First-principles data

We ran r2SCAN meta-GGA on the (010) surface of orthorhombic InGaAlP<sub>3</sub> (space group Imm2) (slab thickness = 5.9 Å) and found that its ionization energy is 5.55 eV.

When an As atom occupying a Te lattice site in a sheet of In<sub>2</sub>TeSe (1/9 substitution) is calculated with PET-MAD-S 1.6 (machine-learned potential), the energy of substitution is 0.79 eV.

When the (11-20) surface of Cd2AsCl (space group P3m1) (6.6 Å film) is calculated with r2SCAN meta-GGA, the ionization energy is 5.44 eV.

We ran DFT-LDA on a Si atom occupying an Al lattice site in tetragonal Ga<sub>2</sub>AlN<sub>3</sub> (space group I-4m2) (1/5 substitution) (remark: doubtful: it includes the strain energy of another functional's geometry) and found that its energy of substitution is 1.98 eV.

When the (001) surface of orthorhombic WMo (space group Imma) (slab thickness = 17.8 Å) is calculated with DFT (PBE) (remark: doubtful: it includes the strain energy of another functional's geometry), the surface energy γ is 3.02 J/m2.

When monoclinic HfZrTaSe<sub>6</sub> (space group Cm) is calculated with PET-OMAD-S (machine-learned potential) (remark: doubtful: it includes the strain energy of another functional's geometry), the ΔH<sub>f</sub> is -1.14 eV/atom.

We ran DFT (PBE) on the neutral Au vacancy in hexagonal AuCuSn<sub>2</sub> (space group P-6m2) (supercell of 32 atoms) (remark: doubtful) and found that its mean density of states in a window of roughly ±0.4 eV centred on E<sub>F</sub> is 0.353 states/eV per atom.

When a neutral native Al interstitial in trigonal Al<sub>2</sub>PSb (space group P3m1) (supercell of 36 atoms) is calculated with DFT-LDA, the calculated largest energy gap near the Fermi level is 0.243 eV and the calculated energy gap between occupied and unoccupied states is 0.000 eV.

We ran DFT (PBEsol) on rhombohedral La<sub>4</sub>HfTi<sub>3</sub>O<sub>14</sub> (space group R-3m) and found that its atomic volume is 13.0 Å³ per atom.

When As substituting for Se (site 7 of 7) in Ti4SSe7 (space group Pm) (1 in 28) is calculated with DFT-LDA (remark: doubtful: it includes the strain energy of another functional's geometry), the energy of substitution is 1.17 eV.

When rhombohedral AgBiS<sub>2</sub> (silver bismuth sulfide) (space group R-3m) is calculated with DFT (PBEsol), the atomic volume is 27.9 Å³ per atom. As measured, AgBiS2 (P-3m1) has a volume of 22.79 Å³/atom (diffraction).

We ran DFT (PBE) on hexagonal Li<sub>2</sub>Ag<sub>3</sub>Au<sub>3</sub> (space group P-6m2) and found that its mean density of states in a window of roughly ±0.4 eV centred on E<sub>F</sub> is 0.270 states/eV per atom.